First-principles data

MACE-MPA-0 (machine-learned potential) gives NbO-type WN (+1% biaxial strain in the (001) plane) an E_strain of 3.995 meV per atom and an average in-plane stress (tensile positive) of 5.364 GPa.
PBEsol predicts that SrSO₄ (space group I4₁/amd) (on the lattice of CaSO4) has a calculated energy band gap of 6.5 eV.
HSE06 predicts that CuAuSn (space group I4/mmm) (+0.5% biaxial strain in the (001) plane) has a calculated energy band gap of 0.0 eV.
HSE06+D3(BJ) gives β-GaS a calculated direct band gap of 2.680 eV. Measurements on GaS (P63/mmc) find a smallest direct gap of 2.83 eV (single crystal, 298 K, peak position, possibly excitonic, reflection peak).
LAK predicts that ScIr3B2 (space group P6/mmm) has a DOS within ~0.4 eV of EF of 0.368 states/eV per atom.
r²SCAN+rVV10 gives CdCrSn (space group P4/nmm) a mean atomic volume of 21 A^3/atom.
HISS predicts that cubic BaFeO₃ (-1.2% biaxial strain in the (111) plane) has a DOS within ~0.2 eV of EF of 0.084 states/eV per atom, a spin polarisation near the Fermi level of 100 %, a maximum site-projected spin moment of 3.823 μB, an E_strain of 4.306 meV per atom and an average in-plane stress (tensile positive) of -4.814 GPa.
r2SCAN predicts that cubic perovskite SrRuO₃ has a mean atomic volume of 12 A^3/atom. Experiment gives SrRuO3 (Pnma) a volume of 12.08 Å³/atom (diffraction).
LDA gives LiSrAs (space group P6₃/mmc) a formation energy from the elements of -1.2 eV/atom.
PET-OMat-S (machine-learned potential) gives CdAg2TiS4 (space group I-4) a mean atomic volume of 24 A^3/atom.
PBEsol+DMFT gives CsVAs2 (space group Fd-3m) a maximum PM-phase persistent d-shell moment of 0.268 μB, a highest instantaneous on-site magnetic moment of the d electrons of 1.859 μB and an effective mass enhancement of 1.284.
PBEsol predicts that Mo₄Al₃ (space group I4/mmm) has a minimum optical phonon frequency ω_min at the Γ point (imaginary modes negative) of 109.9 cm-1, a phonon-limited basal-plane resistivity at 300 K of 45.69 uOhm cm, a 300 K lattice-scattering resistivity along c of 123.9 uOhm cm, a total EPC strength λ of 0.776 and a mean free path le of conduction electrons at 300 K of 3.751 nm.